compound	space group	theory	cell volume per atom [Å³ per atom]	observed
AgAlP2Se3S3	P-3	HSE06	24.8	-
ZrW$_{2}$N$_{4}$	Pmc2$_{1}$	r2SCAN	11.4	-
Nb$_{2}$O$_{3}$F$_{3}$	Cm	r2SCAN+rVV10	16.0	-
HgS	Pnma	r2SCAN+rVV10	24.4	HgS (F-43m): volume 25.05 Å³/atom (diffraction)
LiCaTa$_{2}$O$_{4}$F	P$\bar{6}$c2	r2SCAN	11.8	-
NaSrLaZn$_{3}$O$_{6}$	P2$_{1}$2$_{1}$2$_{1}$	r2SCAN	13.2	-
SrLa$_{2}$Se$_{2}$S$_{2}$	I2$_{1}$2$_{1}$2$_{1}$	HSE06	25.7	-
ilmenite-type CuVO$_{3}$	R$\bar{3}$	r2SCAN+U	10.1	-
Li$_{2}$ScTiB$_{6}$	P$\bar{6}$m2	r2SCAN	10.1	-
BaAlSi	P$\bar{6}$m2	vdW-DF3-opt2	27.2	-
ScBr$_{2}$Cl	C2/m	r2SCAN+rVV10	28.3	-
AcNbO$_{4}$	P2$_{1}$/c	r2SCAN	15.9	-